Calculated properties

Task: estimate the GGA-PBE result for orthorhombic barium strontium titanium oxide (Ba$_{2}$SrTi$_{3}$O$_{9}$) (Pmm2, no. 25) (-3.6% uniaxial deformation along [001]).
Answer: a 4.008 angstrom, lattice parameter b 12.02 angstrom, c-axis length 3.998 angstrom, D$_{calc}$ 5.603 g/cc, mean distance to the closest neighbouring atom 2.099 angstrom and smallest first-neighbour distance of strontium 2.701 angstrom

Task: estimate the r2SCAN+D3(BJ) result for trigonal ordered In$_{0.25}$Ga$_{0.75}$S (P3m1, no. 156) (remark: doubtful).
Answer: average electron effective mass 0.54 m_e

Task: estimate the GGA-PBEsol result for tetragonal intermetallic Fe$_{2}$Co$_{3}$Ni$_{3}$ (P-4m2, no. 115) (-2.4% biaxial strain parallel to (001)).
Answer: electronic DOS in a window of about ±0.2 eV centered on the Fermi energy 0.799 states/eV per atom, spin polarization near E$_{F}$ -59.83 %, maximum atom-resolved spin moment 2.679 Bohr magnetons, E(ε) − E(0) 12.52 meV/atom and average in-plane normal stress (+ tensile, − compressive) -7.589 GPa

Q: What does PET-OMat-S (machine-learned potential) give for hexagonal manganese palladium nickel antimonide (Mn$_{2}$PdNiSb$_{2}$) (P-62m, no. 189)?
A: The formation energy per atom is -0.1 eV atom⁻¹.

Q: What does optB88-vdW give for orthorhombic Ta$_{2}$CN (Imm2, no. 44) (Imm2-type order, 62% pairs of dissimilar atoms)?
A: The electronic DOS in a window of about ±0.4 eV centered on the Fermi energy is 0.501 states/eV per atom.

Task: estimate the GGA-PBE result for tetragonal potassium tantalum bismuth oxide (K$_{2}$TaBiO$_{6}$) (P4/mmm, no. 123) (lattice parameters set to K$_{2}$TaNbO$_{6}$ values) (remark: doubtful).
Answer: electronic DOS in a window of about ±0.2 eV centered on the Fermi energy 0.110 states/eV per atom

Q: What does SCAN give for monoclinic tin silicide (SnSi$_{2}$) (C2/m, no. 12) (-1% uniaxial deformation along [001])?
A: The computed band gap E$_{g}$ is 0.0 eV.

Q: What does r²SCAN give for CaF2-type NiSi$_{2}$?
A: The average volume per atom is 13 Å3/atom.
Experimentally, it has a volume of 13.17 Å³/atom (diffraction).